First-principles data

hexagonal YScO3 (yttrium orthoscandate) in P6_3/mmc, hexagonal, (10-10)-oriented surface, outermost layer ScO2, subsurface Y2O2, from the bulk band edges by r2SCAN => electron affinity (EA) 2.04 eV
tetragonal BaSrCu2S2F2(100) surface in P4mm, tetragonal, outermost layer SrCuSF, subsurface BaCuSF, from the bulk band edges by r2SCAN => electron affinity (EA) 1.62 eV
In3GaO6 in R-3, O vacancy, site 18f at 0.02 0.2 0.4 by r2SCAN with HSE06 band edges (remark: further charges may be stable) => number of unpaired electrons (q = +2) 0.00, number of unpaired electrons (q = +1) 1, number of unpaired electrons (q = 0) 0.00
Sr2Zr7O16 in R-3, Zr on Sr's site, in the growth that favours it most by r2SCAN with HSE06 band edges (remark: further charges may be stable) => formation energy (E_F = E_g/2) -1.55 eV
BaCuV2O7 in Pnma, (101) surface, ending in 2 O over Cu, V, 2 O and 2 O by r2SCAN => sphere-integrated magnetic moment of the topmost copper atoms 0.59 μB
zinc-blende gallium monoarsenide in F-43m, cubic, substitutional oxygen impurity at the arsenic site by HSE06 => metastable charge-state transition level (0/+1) referenced to the VBM 1.04 eV, metastable charge-state transition level (0/+1) under the CBM 0.31 eV
Ba4GeAsP3 in P-43n, random alloy by r2SCAN+rVV10 => ΔE_f -1.17 eV atom⁻¹
perovskite barium metastannate, barium hopping between interstitial positions, ion charge: 2, path: the easiest that leads in all three directions by r2SCAN on a learned potential's paths => energy barrier for 3D migration 1.77 eV
Ag2AlBSe4 in I-4, B vacancy, in the growth that favours it most by r2SCAN with HSE06 band edges (remark: further charges may be stable) => ΔE_f(q = +3) with the Fermi energy at the VBM 2.23 eV, ΔE_f(q = +2) with the Fermi energy at the VBM 2.49 eV, ΔE_f(q = +1) with the Fermi energy at the VBM 2.21 eV, ΔE_f(q = -1) with the Fermi energy at the VBM 2.60 eV, ΔE_f(q = -3) with the Fermi energy at the VBM 4.96 eV
Mo5Al22 in Fdd2, (010) surface, ending in Al over Al and Mo by r2SCAN => work function φ 4.07 eV
HfZrO4 in P21, As on O's site, site 2a at 0.43 0.14 0.37 by r2SCAN with HSE06 band edges (remark: further charges may be stable) => free-to-bound emission linewidth at room temperature (hole capture in charge state -1) 0.60 eV
orthorhombic AlSiP3 in Pnma, orthorhombic by r2SCAN => volume 17.8 Å^3/atom [experiment: volume = 17.61 Å³/atom (diffraction)]
rhombohedral BaTiO3 in R3m, interstitial Mo by r2SCAN with HSE06 band edges (remark: further charges may be stable) => number of unpaired electrons (q = +6) 0.00, number of unpaired electrons (q = +5) 1, number of unpaired electrons (q = +3) 3, number of unpaired electrons (q = +2) 4, number of unpaired electrons (q = +1) 3, number of unpaired electrons (q = 0) 0.00
orthorhombic Ho2NiSn6(001) surface in Cmmm, orthorhombic, outermost layer half a plane of Ho2Sn2, subsurface NiSn4 by r2SCAN => mean tensile surface stress (τ_11 + τ_22)/2 0.7 N/m
tetragonal AgCuHgSiSe4 in I-4, tetragonal, substitutional strontium impurity at the silver site, in the growth that favours it most by r2SCAN with HSE06 band edges (remark: further charges may be stable) => formation energy (E_F = E_g/2) 1.25 eV
orthorhombic Ba2Sb2O7(110) surface in Imma, orthorhombic, outermost layer half a plane of O, subsurface O and 2 O, from the bulk band edges by HSE06 => IP 6.87 eV
zircon-type thulium orthovanadate(101) surface, outermost layer Tm, subsurface 2 O, from the bulk band edges by HSE06 (remark: 4f levels left out) => electron affinity (EA) 2.47 eV
triclinic C14H14CoN2O8(001) surface in P-1, triclinic, outermost layer half a plane of O, subsurface H and Co, from the bulk band edges by HSE06 => electron affinity (EA) 3.54 eV
tetragonal WMo5Al2(001) surface in P-4m2, tetragonal, outermost layer Mo, subsurface Mo2Al and, on the other side, outermost layer Mo2Al, subsurface W by r2SCAN => mean surface excess energy per unit area 2.98 J/m2, half the trace of the mean surface stress tensor (tensile positive) 2.5 N/m
monoclinic HfO2 in P21/c, Mg on Hf's site by r2SCAN with HSE06 band edges (remark: further charges may be stable) => zero-phonon energy for electron capture at a centre of charge -1 4.37 eV, relaxation energy for electron capture in charge state -1 1.27 eV, mean phonon energy ħω for electron capture at q = -1 51 meV, lower limit of the Huang-Rhys parameter for electron capture at q = -1 24.9, classical electron capture barrier for charge state -1 1.89 eV, free-to-bound emission peak (radiative electron capture, initial q = -1) 3.10 eV
zircon-type hafnium(IV) silicate, diffusion of the S_O-V_O complex, charge state +2 by r2SCAN (remark: this method missed its lab check) => E_mig for diffusion in three dimensions 2.47 eV
triclinic C9H11Cd2NO13(010) surface in P-1, triclinic, outermost layer half a plane of H2O2, subsurface H by r2SCAN+rVV10 => E_SS − E_V (filled surface states) 0.55 eV, mean tensile surface stress (τ_11 + τ_22)/2 -0.1 N/m
hexagonal CaNiAs(0001) surface in P-6m2, hexagonal, outermost layer half a plane of Ca, subsurface NiAs by r2SCAN => work function φ 1.66 eV
Heusler Rh2MnSn in Fm-3m, cubic, Mn–Sn exchange defect, charge: 0 by r2SCAN => close anti-site pair energy 1.26 eV
SrPdP in P63/mmc, (0001) surface, ending in half a plane of Sr over PdP by r2SCAN => surface relaxation Δz of the outer Sr atoms (relative to the slab center, outward positive) -0.37 Å
wurtzite gallium mononitride in P6_3mc, hexagonal, substitutional cadmium impurity at the gallium site adjacent to a substitutional carbon impurity at the nitrogen site by HSE06 (remark: C_N–Cd_Ga(+4) may not be converged; shallow levels aren't counted) => highest thermodynamically stable charge state 4 e
Cu2CdGeTeSe3 in Cm, F on Te's site, in the growth that favours it most by r2SCAN+rVV10 with HSE06 band edges => ΔE_f(q = +1) with the Fermi energy at the VBM 0.99 eV, ΔE_f(q = -1) with the Fermi energy at the VBM 2.14 eV
GeS in P4/nmm, (100) surface, ending in half a plane of GeS over GeS, from the bulk band edges by HSE06 => electron affinity (EA) 3.55 eV [experiment: GeS (Pnma): electron affinity = 4.11 eV (photoemission ionisation energy minus band gap)]
rhombohedral Hf3ZrS8 in R-3m, rhombohedral, substitutional niobium impurity at the zirconium site by r2SCAN+rVV10 with HSE06 band edges (remark: further charges may be stable) => charge-state transition level (0/+1) referenced to the VBM 1.09 eV, charge-state transition level (0/+1) under the CBM 0.61 eV
WMo2 in Fmmm, (001) surface, ending in Mo over W by r2SCAN => γ_surf 3.06 J/m2
monoclinic YSc3O6(001) surface in P2_1/m, monoclinic, outermost layer O, subsurface ScO, from the bulk band edges by r2SCAN => IP 5.80 eV
Ca2ScSbO6 in P21/c, (001) surface, ending in 2 O over ScSb, from the bulk band edges by r2SCAN => electron affinity (EA) 1.97 eV